Formula & Symmetry & System & Method & Remark & Result & lab value \\
\hline
tetragonal Co2Pt2PdNi & P4mm & +1.5% biaxial strain in (001), no Poisson relaxation & LDA & - & D(E) averaged from about 0.2 eV below to about 0.2 eV above EF 1.224 states/eV per atom; spin polarization near the Fermi level -58.11 %; largest atomic spin magnetic moment 1.890 μB & - \\
Co3CuInSb & P3m1 & - & AM05 & - & E_form 0.1 eV/atom & - \\
orthorhombic FeCo4Ni3 & Pmm2 & - & SevenNet-0 (machine-learned potential) & - & polycrystalline shear modulus in the Voigt-Reuss-Hill approximation 66.67 GPa; modulus of elasticity (Hill average) 173.9 GPa; Poisson's ratio (Voigt–Reuss–Hill average) 0.304; isotropic aggregate VP 5.136 km/s; transverse elastic wave velocity in the polycrystal 2.723 km/s; θD from the mean sound velocity 409.9 K & - \\
ScMn2B6 & Immm & spins alternating (010) planes & LDA & - & D(E) averaged from about 0.4 eV below to about 0.4 eV above EF 0.426 states/eV per atom; largest atomic spin magnetic moment 0.786 μB & - \\
monoclinic CuS & C2/m & - & PBEsol & - & average volume per atom 15 Å^3/atom & CuS (P63/mmc): volume 16.97 Å³/atom (diffraction) \\
Au4Pd4Ge & I4/mmm & - & PBEsol & - & B0 174 GPa & - \\
tetragonal CrNi6P & P4/mmm & - & r2SCAN & doubtful & net magnetic moment μ 0.7 μ_B/atom & - \\
CsCl-type MgO & - & at 4 GPa & optB88-vdW & - & electron effective mass 0.26 m₀ & - \\